Calculated properties

Calculations on Ti2N in R-3m (at 8 GPa) with SCAN+rVV10 yield a density of states within about 0.2 eV of the Fermi level of 0.769 states/eV per atom and a mean Fermi velocity of 3.176 10⁵ m/s.
Calculations on Sr2LaRuO6 in #148 with HSE06 (remark: not the ground state) yield a volume of 14.7 Å³ per atom.
Calculations on TiCoGe in P-62m with r2SCAN yield a volume of 13.5 Å³ per atom.
With HSE06, we obtain for chalcopyrite silver aluminum selenide a volume of 24.8 Å³ per atom. Experimentally, AgAlSe2 (I-42d) has a volume of 23.83 Å³/atom (diffraction).
With r2SCAN+SOC, we obtain for hexagonal BaRh<sub>3</sub>B<sub>2</sub> in P6/mmm a density of states within about 0.2 eV of the Fermi level of 0.290 states/eV per atom.
With HSEsol, we obtain for GaAl2P2As in Imm2 a theoretical smallest direct gap of 2.296 eV.
Calculations on orthorhombic LaIBr<sub>2</sub> in Cmc2<sub>1</sub> with HISS yield a theoretical band gap of 3.97 eV.
With optB86b-vdW, we obtain for tetragonal AgBiOSe in P4/nmm (+3% (110) biaxial strain, out-of-plane dimension fixed) a theoretical band gap of 0.16 eV. When unstrained AgBiOSe (P4/nmm) is measured, the band gap is 0.95 eV (powder, diffuse reflectance).